First-principles data

According to DFT-HSE06, YSiTe3 in R-3 has a calculated least direct gap of 1.90 eV.

At the DFT-HSE06 level, strontium calcium copper nitride (SrCa3Cu4N4) in Imm2 shows a calculated least direct gap of 1.50 eV and a calculated band gap with spin-orbit coupling of 0.67 eV.

At the DFT-HSE06 level, DyZnAsO in P4/nmm (remark: 4f levels left out) shows a calculated least direct gap of 1.75 eV and a calculated band gap with spin-orbit coupling of 1.65 eV.

At the DFT-HSE06 level, CsBO2 in R-3c shows a calculated least direct gap of 5.62 eV.

According to DFT-HSE06, titanium cobalt tin telluride (Ti2Co2SnTe) in P-4m2 has a calculated least direct gap of 1.32 eV.

At the DFT-HSE06 level, MgFeGe2O6 in R3 shows a calculated least direct gap of 2.99 eV, a density of 5.40 g/cm³ and an energy above competing phases of 21 meV/atom.

At the HSEsol level, gallium vanadium oxide (GaVO4) in Cmcm shows a calculated least direct gap of 5.01 eV, a calculated band gap with spin-orbit coupling of 4.96 eV, a density of 4.56 g/cm³ and an energy above competing phases of -7 meV/atom.

According to DFT-HSE06, SrAs in P-62m has a calculated least direct gap of 1.50 eV and a calculated band gap with spin-orbit coupling of 0.56 eV.

According to DFT-HSE06, silver gallium aluminum oxide (Ag2GaAlO4) in P-3m1 has a calculated least direct gap of 3.79 eV and a calculated band gap with spin-orbit coupling of 2.41 eV.

At the DFT-HSE06 level, LuYCl6 in Fdd2 shows a calculated least direct gap of 6.29 eV.

According to DFT-HSE06, gallium aluminum iridium oxide (Ga2Al5IrO12) in R3 has a calculated least direct gap of 4.43 eV, a calculated band gap with spin-orbit coupling of 4.04 eV and a density of 6.03 g/cm³.

Measurements on CdS (P63mc) find a band gap of 2.42 eV (bulk). At the DFT-HSE06 level, cadmium sulfide (CdS) in C2/m shows a calculated least direct gap of 2.27 eV.

According to DFT-HSE06, Cs2Na2SnSi11As10P2 in Pm has a calculated least direct gap of 1.98 eV.

According to DFT-r2SCAN, CsGaSb4Si2S12 in P-42c has a calculated least direct gap of 2.63 eV and a calculated band gap with spin-orbit coupling of 2.58 eV.

When KBiS2 (alloy, Fm-3m) is measured, the band gap is 1.23 eV (diffuse reflectance). According to DFT-PBEsol, potassium bismuth sulfide (KBiS2) in C2/c has a calculated least direct gap of 1.52 eV.

At the r2SCAN+rVV10 level, zinc beryllium telluride (ZnBe3Te4) in P63mc shows a calculated least direct gap of 2.05 eV.

According to DFT-HSE06, Rb2SbH in I4mm has a calculated least direct gap of 1.97 eV and a calculated band gap with spin-orbit coupling of 1.71 eV.

According to DFT-HSE06, Sm3SbO7 in Cmcm (remark: 4f levels left out) has a calculated least direct gap of 4.86 eV and a calculated band gap with spin-orbit coupling of 4.55 eV.

At the DFT-HSE06 level, silver aluminum sulfide (Ag3Al5S9) in P1 shows a calculated least direct gap of 3.03 eV.

At the DFT-PBEsol level, Sr4Ag3As3I2 in R3m shows a calculated least direct gap of 0.05 eV.

At the DFT-HSE06 level, potassium magnesium titanium sulfide (K2MgTiS4) in Fddd shows a calculated least direct gap of 3.25 eV.

At the DFT-HSE06 level, Ca2MgSe2F2 in R-3m shows a calculated least direct gap of 3.75 eV and a calculated band gap with spin-orbit coupling of 3.62 eV.

According to DFT-HSE06, cesium platinum oxide (Cs2PtO2) in I4/mmm has a calculated least direct gap of 2.94 eV.

At the r2SCANh level, strontium iron oxide (SrFeO4) in P21/c shows a calculated least direct gap of 2.73 eV, a density of 4.08 g/cm³ and an energy above competing phases of 145 meV/atom.

According to DFT-HSE06, titanium vanadium rhenium oxide (Ti4V4Re2O25) in P-1 has a calculated least direct gap of 4.25 eV and a calculated band gap with spin-orbit coupling of 4.24 eV.

At the DFT-HSE06 level, K2In(HF2)S2 in C2221 shows a calculated least direct gap of 3.20 eV and a calculated band gap with spin-orbit coupling of 3.08 eV.

At the DFT-HSE06 level, SrBe4O5 in Cmm2 shows a calculated least direct gap of 5.24 eV.

Measurements on Sc2Si2O7 (Fd-3m) find a density of 4.28 g/cm³ (pyrochlore). According to DFT-HSE06, pyrochlore Sc2Si2O7 has a calculated least direct gap of 5.79 eV, a density of 4.31 g/cm³ and an energy above competing phases of 86 meV/atom.

At the DFT-HSE06 level, MgAl2GeO6 in R-3 shows a calculated least direct gap of 5.10 eV and a calculated band gap with spin-orbit coupling of 5.08 eV.

According to DFT-HSE06, Ag2AlBO4 in I-4 has a calculated least direct gap of 2.87 eV.

According to DFT-HSE06, thallium zirconium oxide (Tl4Zr3O12) in P-1 has a calculated least direct gap of 2.76 eV and a calculated band gap with spin-orbit coupling of 2.63 eV.

At the DFT-HSE06 level, Sr2Pt(OH)2S2 in P21/c shows a calculated least direct gap of 3.09 eV.